Computed values

1. LiInSbS$_4$ (#74): hybrid DFT (HSE06) theoretical fundamental gap including spin–orbit effects 0.00 eV
2. La$_2$Rh$_3$Bi$_2$ (#199): DFT (r2SCAN) λ at the reflectance dip 460 nm, dip reflectance 41 %
3. Pb$_2$MgBr$_6$ (#12): r²SCAN+rVV10 shifted to the HSE06 gap direct absorption edge (α = 1 μm⁻¹) 3.99 eV, theoretical absorption onset energy minus bandgap 0.19 eV, direct absorption edge (α = 10 μm⁻¹) 4.45 eV, optical absorption coefficient for vertical transitions at a wavelength of 589 nm 0.00 per μm, ideal PCE at 0.5 μm absorber thickness (direct transitions only) 0.0 %
4. Mg$_3$Ag$_4$Ga$_2$ (#12): DFT (r2SCAN) unscreened free-carrier plasma energy ħω_p 5.72 eV, lowest bare plasma energy over all polarisations 5.23 eV, first (lowest) plasmon energy 10.13 eV, localised surface plasmon Q factor (−ε$_1$/ε$_2$) for 633 nm light 0.40, fraction of incident sunlight absorbed by an opaque specimen 28 %, visible light transmission (VLT) through a 10 nm film 15 %
5. NaTl$_3$MnCl$_6$ (#167): r²SCAN+U+rVV10 total magnetic moment per atom 0.00 μB/atom
6. K$_4$Ru$_2$H$_7$P$_4$O$_{18}$ (#14): DFT (r2SCAN) average volume per atom 12.4 A^3/atom [experiment: volume 12.46 Å³/atom (diffraction)]
7. LaMg5Sb4 (P-3m1): r²SCAN+rVV10 (remark: metallic, and in good metals electrons carry most of the heat) bulk-to-shear modulus ratio 2.42, v$_l$ 4.12 km/s, transverse acoustic velocity 2.13 km/s, average acoustic velocity 2.38 km/s, θ$_D$ 235 K, minimum lattice thermal conductivity κ$_{min}$ 0.51 W/(m K)
8. Mg$_2$AgZn (#123): DFT (r2SCAN) imaginary part of the interband dielectric function at 3 eV 4.3, imaginary part of the interband dielectric function at 5 eV 1.7
9. Cs2CeSnSe4 (P2/m): hybrid DFT (HSE06) theoretical lowest direct bandgap 0.79 eV, theoretical fundamental gap including spin–orbit effects 0.72 eV, theoretical SOC-corrected minimum direct gap 0.72 eV
10. Y$_2$Zn$_{16}$Al (#160): DFT (r2SCAN) L* (CIELAB colour) 83, color coordinate a* 0.00, b* value -5, CIE 1976 a,b chroma 5
11. Ba$_2$In$_2$Sb$_3$ (#12): r²SCAN+rVV10 distance between the nearest indium and antimony atoms 2.82 Å, distance between the nearest barium and antimony atoms 3.49 Å
12. ScAlWO$_6$ (#163): r²SCAN shifted to the HSE06 gap direct absorption edge (α = 1 μm⁻¹) 4.43 eV, theoretical absorption onset energy minus bandgap 0.05 eV, direct absorption edge (α = 10 μm⁻¹) 4.66 eV, optical absorption coefficient for vertical transitions at a wavelength of 589 nm 0.00 per μm, ideal PCE at 0.5 μm absorber thickness (direct transitions only) 0.0 %